First-principles data

Q: What does PBE0@PBE give for a two-dimensional (2D) nanosheet of MoSTe (remark: doubtful)?
A: The electron affinity is 4.11 eV.

Task: estimate the PBE0@PBE result for cubic aluminium nitride (F4̄3m).
Answer: computed smallest direct gap 6.216 eV
Measurements on AlN (F-43m) find a smallest direct gap of 5.93 eV (film, spectroscopic ellipsometry).

Task: estimate the PBE+D3(BJ) result for a (11-20) film of LiGaS2 (about 8 Å thick (on the ordered crystal's own axes), with Se for the outermost S).
Answer: ionization energy 5.99 eV

Task: estimate the r2SCAN result for NaSb (P21/c).
Answer: lattice constant a 6.791 Å, lattice constant b 6.336 Å and lattice constant c 12.48 Å
In the lab, it shows a = 6.8, b = 6.34, c = 12.48 Å (experimental cell quoted from Crystal Structures 1, on the paper's own axes).

Task: estimate the r²SCAN+rVV10 result for a neutral silicon-site vacancy (next to 1 Ge and 3 Sn) in ordered Si₀.₅Ge₀.₂₅Sn₀.₂₅ (P3m1) (36-atom cell, chemical potentials of the pure elements) (remark: doubtful: it includes the strain energy of another functional's geometry).
Answer: defect formation energy 1.30 eV

Task: estimate the HSE06@PBE result for the BNbO₄ (110) surface (I4₁/amd) (thickness t = 6.7 Å).
Answer: electron affinity 4.37 eV

Task: estimate the r2SCAN result for the ordered Rb₀.₅Na₀.₅F (110) surface (P4/mmm) (thickness t = 7.9 Å).
Answer: mean distance to the nearest neighbour 2.437 Å, distance between the film's outermost nuclei 5.672 Å and shortest distance between two atoms 2.218 Å

Q: What does LDA give for the (100) surface of MgSiO3 (C2/m) (20.7 Å film)?
A: The computed band gap is 3.12 eV.
Measurements on bulk MgSiO3 (enstatite, Pbca) find a band gap of 8.8 eV (300 K, normal-incidence specular reflectance).

Q: What does revPBE+D3(BJ) give for a two-dimensional (2D) nanosheet of mercury(II) sulfate (Pmn2₁) (2L)?
A: The electron affinity is 5.14 eV.

Q: What does vdW-DF-cx give for boron monophosphide (P6₃/mmc)?
A: The computed band gap is 0.00 eV.
As measured, BP (F-43m) has a band gap of 2.0 eV (298 K).

Q: What does PBE give for Sc₄InGaN₆ (C2/m)?
A: The lattice constant a is 16.43 Å, the lattice constant b is 3.210 Å and the lattice constant c is 5.567 Å.

Task: estimate the vdW-DF2 result for rock-salt AgBr (Fm-3m).
Answer: volume 27.9 Å³/atom
As measured, it has a volume of 24.07 Å³/atom (diffraction).

Q: What does PBE give for Pd₅PtGe₃ (Amm2)?
A: The volume is 15.5 Å³/atom.

Q: What does PBEsol+D3(BJ) give for the β-trisilicon tetranitride (0001) surface (thickness t = 7.3 Å)?
A: The electron affinity is 3.97 eV.
In experiments on Si3N4 (amorphous), the electron affinity is 2.1 eV.

Q: What does PBEsol give for rock-salt TiC (Fm-3m)?
A: The density of states within about 0.2 eV of the Fermi level is 0.150 states/eV per atom and the mean Fermi velocity is 5.640 10⁵ m/s.

Q: What does PBE give for the BaHgO₂ (112̄0) surface (R3̄m) (thickness t = 6.3 Å)?
A: The ionization energy is 3.91 eV.